{"formula": "wurtzite ZnS", "sg": "P63mc", "xc": "GGA-PBEsol", "remark": "without LO-TO splitting", "top zone-centre optical mode [1/cm]": 336, "measured": "ZnS (F-43m): highest zone-centre phonon = 277 cm⁻¹ (Raman scattering at room temperature)"}
{"formula": "potassium tantalate (KTaO3)", "sg": "R-3", "xc": "PET-MAD-S 1.6+D3(BJ) (machine-learned potential)", "remark": "without LO-TO splitting", "top zone-centre optical mode [1/cm]": 787, "measured": "KTaO3 (phase not stated): highest zone-centre phonon = 837 cm⁻¹ (12 K, LO4 mode, infrared)"}
{"formula": "WMoS4", "case": "sheet, +2.25% biaxial strain in its plane", "xc": "GGA-PBEsol", "remark": "without LO-TO splitting", "top zone-centre optical mode [1/cm]": 449}
{"formula": "CsLaCl4", "sg": "R-3m", "case": "under an applied pressure of 6 GPa", "xc": "WC", "remark": "without LO-TO splitting", "top zone-centre optical mode [1/cm]": 280}
{"formula": "2H-aluminum phosphide", "xc": "GGA-PBEsol", "remark": "without LO-TO splitting", "top zone-centre optical mode [1/cm]": 433}
{"formula": "ordered In0.5Ga0.5P0.5As0.5", "sg": "R3m", "case": "+1.5% equibiaxial strain in (0001)", "xc": "MACE-MPA-0 (machine-learned potential)", "remark": "without LO-TO splitting", "top zone-centre optical mode [1/cm]": 322}
{"formula": "scandium niobate (ScNbO4)", "sg": "P-4m2", "xc": "GGA-PBE", "remark": "without LO-TO splitting", "top zone-centre optical mode [1/cm]": 635}
{"formula": "FeB-type TiSi", "sg": "Pnma", "case": "-1.5% uniaxial strain along [010]", "xc": "r²SCAN", "remark": "without LO-TO splitting", "top zone-centre optical mode [1/cm]": 474}
{"formula": "rock-salt indium nitride", "case": "+1.5% (001) biaxial strain, out-of-plane dimension fixed", "xc": "GFN1-xTB (tight binding)", "remark": "without LO-TO splitting", "top zone-centre optical mode [1/cm]": 266, "measured": "InN (F-43m): highest zone-centre phonon = 457 cm⁻¹ (film, Raman scattering)"}
{"formula": "Cd3MgS2Se2", "sg": "Cmm2", "xc": "MACE-MPA-0+D3(BJ) (machine-learned potential)", "remark": "without LO-TO splitting", "top zone-centre optical mode [1/cm]": 318}
{"formula": "Bi2SeTe2", "case": "atomically thin sheet", "xc": "LDA", "remark": "without LO-TO splitting", "top zone-centre optical mode [1/cm]": 161}
{"formula": "B2 AgSc", "xc": "PET-OMat-S (machine-learned potential)", "remark": "without LO-TO splitting", "top zone-centre optical mode [1/cm]": 159}
{"formula": "ordered AlAs0.5Sb0.5", "sg": "R3m", "xc": "GGA-PBE", "remark": "without LO-TO splitting", "top zone-centre optical mode [1/cm]": 346}
{"formula": "α-lithium nitride", "case": "+1% strain applied along the [0001] axis", "xc": "GGA-PBEsol", "remark": "without LO-TO splitting", "top zone-centre optical mode [1/cm]": 654}
{"formula": "Cs2PdC2", "sg": "P-3m1", "case": "under an applied pressure of 1 GPa", "xc": "PET-OMat-S (machine-learned potential)", "remark": "without LO-TO splitting", "top zone-centre optical mode [1/cm]": 1839, "measured": "Cs2PdC2 (P-3m1) at ambient pressure: highest zone-centre phonon = 1841 cm⁻¹ (powder, Raman)"}
{"formula": "lonsdaleite-type tin", "xc": "rev-vdW-DF2", "remark": "without LO-TO splitting", "top zone-centre optical mode [1/cm]": 186, "measured": "Sn (β-Sn, I41/amd): highest zone-centre phonon = 132.5 cm⁻¹ (Γ5 mode, neutron scattering)"}
{"formula": "GeSi2O6", "sg": "C2", "case": "fixed TiSi2O6 cell", "xc": "GGA-PBEsol", "remark": "without LO-TO splitting", "top zone-centre optical mode [1/cm]": 1116}
{"formula": "HgTe", "sg": "F-43m", "xc": "PET-OMat-S+D3(BJ) (machine-learned potential)", "remark": "without LO-TO splitting", "top zone-centre optical mode [1/cm]": 113, "measured": "HgTe (zinc blende, F-43m): highest zone-centre phonon = 116 cm⁻¹ (film, 1.5 K, resonant Raman scattering)"}
{"formula": "BaB3C5", "sg": "Amm2", "xc": "SevenNet-l3i5 (machine-learned potential)", "remark": "without LO-TO splitting", "top zone-centre optical mode [1/cm]": 1286}
{"formula": "ZnAl2O4 spinel", "sg": "Fd-3m", "xc": "LDA", "remark": "without LO-TO splitting", "top zone-centre optical mode [1/cm]": 781, "measured": "highest zone-centre phonon = 758 cm⁻¹ (single crystal, Raman)"}
{"formula": "NaLi2O3", "sg": "Amm2", "xc": "MACE-MPA-0 (machine-learned potential)", "remark": "without LO-TO splitting", "top zone-centre optical mode [1/cm]": 821}
{"formula": "AgSbI4", "sg": "P3m1", "xc": "LDA", "remark": "without LO-TO splitting", "top zone-centre optical mode [1/cm]": 168}
{"formula": "Ga2AlAs3", "sg": "P3m1", "case": "-1.6% equibiaxial strain in (10-10)", "xc": "GGA-PBE", "remark": "without LO-TO splitting", "top zone-centre optical mode [1/cm]": 366}
{"formula": "MgPbS2", "sg": "R3m", "xc": "PET-MAD-S 1.6 (machine-learned potential)", "remark": "without LO-TO splitting", "top zone-centre optical mode [1/cm]": 331}